First-principles data

In experiments on unstrained K2As2SnS6 (P-3), the volume is 25.59 Å³/atom (293 K, diffraction). PET-OMat-S (machine-learned potential) predicts that K$_2$As$_2$SnS$_6$ (P$\bar{3}$) (-1.5% strain applied along the [11$\bar{2}$0] axis) has an atomic volume of 26.6 A^3/atom. DFT (LDA) predicts that MnV$_2$O$_6$ (C2/m) (P = 4 GPa) has an atomic volume of 10.0 A^3/atom. Measurements on YMg2 (P63/mmc) find a volume of 25.65 Å³/atom (diffraction). MACE-MPA-0 (machine-learned potential) predicts that YMg$_2$ (Fd$\bar{3}$m) has an atomic volume of 26.3 A^3/atom. Experimentally, Si3N4 (P63/m) at ambient pressure has a volume of 10.39 Å³/atom (150 K, diffraction). vdW-DF-cx predicts that willemite-II Si$_3$N$_4$ (P = 2 GPa) has an atomic volume of 9.7 A^3/atom. DFT (r2SCAN) gives Cd$_2$HfZrO$_6$ (Fm$\bar{3}$m) an atomic volume of 13.6 A^3/atom. GFN1-xTB (tight binding) gives Ge$_3$Si (P3m1) (-1% strain applied along the [0001] axis) an atomic volume of 23.6 A^3/atom. When unstrained NbN (P-6m2) is measured, the volume is 10.44 Å³/atom (diffraction). DFT (r2SCAN) gives WC-type NbN (biaxially strained by -0.8% in the (0001) plane) an atomic volume of 10.7 A^3/atom. PET-OMAD-S (machine-learned potential) gives In3Ag5O4 (C2/m) (at 2 GPa) an atomic volume of 18.4 A^3/atom. MACE-MPA-0 (machine-learned potential) predicts that In$_4$P$_2$AsSb (P$\bar{4}$m2) (biaxially strained by -0.75% in the (001) plane) has an atomic volume of 29.4 A^3/atom. When YOF (R-3m) is measured, the volume is 13.10 Å³/atom (diffraction). PET-MAD-S 1.6 (machine-learned potential) gives rhombohedral YOF an atomic volume of 13.2 A^3/atom. Experiment gives InFeO3 (P63/mmc) a volume of 11.67 Å³/atom (296 K, diffraction). DFT (r2SCAN) predicts that LiNbO3-type InFeO$_3$ (remark: not the ground state) has an atomic volume of 11.5 A^3/atom. DFT-PBE gives MgZn3O4 (P3m1) (-1% biaxial strain in the (0001) plane) an atomic volume of 12.2 A^3/atom.